Simulation summary

SevenNet-0 (machine-learned potential) run on Sr6Rh2Ag (P-31m, no. 162) (remark: without LO-TO splitting) finished: ω_max(Γ) = 141 cm-1
OFR2 run on La9Al3N2 (P-3m1, no. 164) finished: density of electronic states g(E) within roughly 0.4 eV on either side of the Fermi level = 0.881 states/eV per atom
TM run on Sr3GaO (Pm-3m, no. 221), point defect N(i)×, 40-atom host supercell, chemical potentials taken from the elemental phases (remark: doubtful: it includes the strain energy of another functional's geometry) finished: defect formation energy = -0.48 eV
TM run on RuRh2Al3 (P4/mmm, no. 123), point defect B(i)×, 24-atom host supercell, chemical potentials taken from the elemental phases (remark: doubtful: it includes the strain energy of another functional's geometry) finished: defect formation energy = 2.15 eV
HSE run on Ni2SeTe2 (P-1), (010) surface, 10.6 Å film finished: work function Φ = 5.13 eV
r²SCAN run on YAu2 (I4/mmm, no. 139) finished: E_f = -0.93 eV per atom; vs experimental value: formation enthalpy -253.8 kJ/mol (high-temperature direct synthesis calorimetry)
HISS run on SiSSe (C2/m) finished: computed maximum gap around the Fermi energy = 3.800 eV, computed E_LUMO − E_HOMO = 3.800 eV
GGA-PBEsol run on Na2SeS (P63mc) (remark: doubtful) finished: orientationally averaged electronic relative permittivity εr,∞ = 5.295, directionally averaged long-wavelength refractive index = 2.301